* Cu2WO4 (P-1): DFT (r2SCAN) atomic volume 12.5 Å3/atom; vs measured: Cu2WO4 (P1): volume 12.58 Å³/atom (diffraction)